rock-salt InN (Fm-3m) / r²SCAN / shear modulus (VRH average) 108.9 GPa / VRH Young's modulus 273.2 GPa / C11 291.4 GPa / C12 132.5 GPa / C44 134.4 GPa / ν_H 0.255
B2 ScCu (Pm-3m) / PET-OMAD-S (machine-learned potential) / cell volume per atom 17 Å3/atom; vs expt.: volume 17.26 Å³/atom (diffraction)
Ag, (001) slab, about 10 Å thick, with Au for the outermost Ag / GGA-PBE / ⟨d_NN⟩ 2.917 Å / out-of-plane distance between the outermost atoms 8.260 Å / nearest-neighbour distance from a substitution site to the rest of the slab 2.913 Å
SnPtS2Se2 (C2/m, No. 12) / r²SCAN+rVV10 / harmonic mean of the directional hole effective masses 0.365 m_0
wurtzite BP (P63mc) / GGA-PBEsol / cell volume per atom 12 Å3/atom; vs expt.: BP (F-43m): volume 11.77 Å³/atom (diffraction)
MgZnSe2 (10-10) surface (P6_3mc, No. 186), 10.8 Å film / GGA-PBE / E_vac − E_CBM 4.0 eV
TaW2MoSe8 (Pmm2), neutral Ta-on-W antisite (site 1 of 2), 24-atom cell / GGA-PBE / density of states within about 0.4 eV of the Fermi energy 0.300 states/eV per atom
Fe3CoNi8 (Pmmm), Al substituting for Ni (site 2 of 5), 6.25% Al / GGA-PBEsol / a-axis length 3.501 Å / unit-cell parameter b 3.546 Å / cell length c 10.34 Å / mean dopant–neighbour distance over the 12 closest atoms 2.487 Å / lattice volume change on a per-atom basis 1.154 %
scheelite LaNbO4 (001) surface, 8.6 Å film / PBE0@PBE / ionization energy 8.4 eV
ScGe2SbTe5 (P3m1, No. 156), Al dopant on a Ge site (AlGe) (site 1 of 2), 1 in 8 / rVV10 (remark: doubtful: the moment doesn't fit the electron count, so bands are partly filled on this k-mesh) / calculated maximum bandgap in the neighbourhood of the Fermi energy 0.324 eV / calculated gap between the highest occupied and lowest unoccupied levels 0.000 eV
CdTe (110) surface, 7.0 Å film / LDA / E_vac − E_CBM 3.8 eV; vs expt.: CdTe (zinc blende, F-43m): electron affinity 4.28 eV (300 K)
Al3PAs2 (P3m1), (11-20) surface, 9.9 Å film / HSE03 / E_vac − E_CBM 4.5 eV
MgSiO3 (R3c), neutral Mg vacancy, 40-atom cell, from the pure elements / r²SCAN+D3(BJ)-ATM / formation energy 9.1 eV
Sn3SSe2 (10-10) surface (P-3m1, No. 164), 10.8 Å film / LAK / ionization energy 4.4 eV
AgCuAl3 (P3m1, No. 156) / GGA-PBEsol / density of states within about 0.4 eV of the Fermi energy 0.299 states/eV per atom
SnGe3I8 (R-3m), sheet, 3 layers / PBE0@PBE / ionization energy 6.5 eV
NbMoSe3Te (P3m1, No. 156), Fe dopant on a Nb site (FeNb), 1 in 4 / LDA (remark: doubtful: it includes the strain energy of another functional's geometry) / substitutional energy 0.9 eV
GaAl3P2Sb2 (P-4m2, No. 115), neutral Ga vacancy (VGa), 32-atom cell, from the pure elements / revTPSS (remark: doubtful: it includes the strain energy of another functional's geometry) / formation energy 1.8 eV
NaLiNb2O6 (R3) / r²SCAN / shear modulus (VRH average) 41.59 GPa / VRH Young's modulus 107.7 GPa / excess enthalpy over a mechanical mixture of R-3 LiNbO3 and R-3 NaNbO3 8.409 meV per atom / ν_H 0.294 / longitudinal acoustic velocity (polycrystalline average) 5.742 km/s / transverse elastic wave velocity in the polycrystal 3.100 km/s
Fe3Co4Ni5 (Pm), Au substituting for Ni (site 5 of 5), 20% Au / GGA-PBEsol / a-axis length 5.036 Å / unit-cell parameter b 3.532 Å / cell length c 7.914 Å / mean dopant–neighbour distance over the 12 closest atoms 2.566 Å / lattice volume change on a per-atom basis 5.706 %
PtNiSi2 (P4mm, No. 99), neutral Si vacancy (VSi) (next to 2 Ni, 4 Pt and 4 Si), 32-atom cell / GGA-PBEsol / density of states within about 0.4 eV of the Fermi energy 0.191 states/eV per atom
Fe (Fm-3m, No. 225) / GGA-PBEsol (remark: doubtful) / density of states within about 0.2 eV of the Fermi energy 1.626 states/eV per atom / average v_F 3.751 10⁵ m/s
ReWMo2O12 (I4mm, No. 107) / GGA-PBEsol / density of states within about 0.4 eV of the Fermi energy 0.139 states/eV per atom / excess enthalpy over a mechanical mixture of P4mm WMoO6 and P4mm ReMoO6 2.948 meV per atom
Hf2Ta2NbCN4 (Cm, No. 8) / PET-OMat-S (machine-learned potential) / E_f -1.2 eV/atom
monoclinic YNbO4, Ti dopant on a Nb site (TiNb), 1 in 4 / r²SCAN / net magnetic moment of the simulation cell (spin only) 0.998 μ_B / maximum local spin moment 0.208 μ_B
Si3C2Ge (100) surface (C2, No. 5), 10.2 Å film / LDA / ionization energy 5.0 eV
Zn2NCl (R3m, No. 160), two-dimensional crystal, 3 layers / revTPSS (remark: doubtful: the k-mesh, or the interpolation on it, may be too coarse) / vacuum work function 3.4 eV
TaNbC2 (P-6m2, No. 187) / GGA-PBEsol / E_f -0.4 eV/atom
Ge2SiC (R3m, No. 160), Sb dopant on a Si site (SbSi), 1 in 7 / revPBE / density of states within about 0.4 eV of the Fermi energy 0.178 states/eV per atom
Sb2S3 (C2/m, No. 12) / PBE+D3(BJ) / a-axis length 14.00 Å / unit-cell parameter b 3.793 Å / cell length c 8.972 Å / volumetric mass density 4.758 g/cm^3 / ⟨d_NN⟩ 2.510 Å / interaxial angle β in the conventional cell 95.60 deg; vs expt.: Sb2S3 (orthorhombic, Pnma): density 4.6 g/cm³
Sc3Al2GaN6 (C2/m, No. 12) / GGA-PBE (remark: doubtful: it includes the strain energy of another functional's geometry) / excess enthalpy over a mechanical mixture of P4/mmm ScAlN2 and P4/mmm ScGaN2 -0.635 meV per atom
Pt2S2SeTe (Pm), Sb substituting for Te, 1 in 8 / PBE+D3(BJ) / a-axis length 4.749 Å / unit-cell parameter b 3.752 Å / cell length c 6.511 Å / mean dopant–neighbour distance over the 3 closest atoms 2.650 Å / lattice volume change on a per-atom basis -0.113 %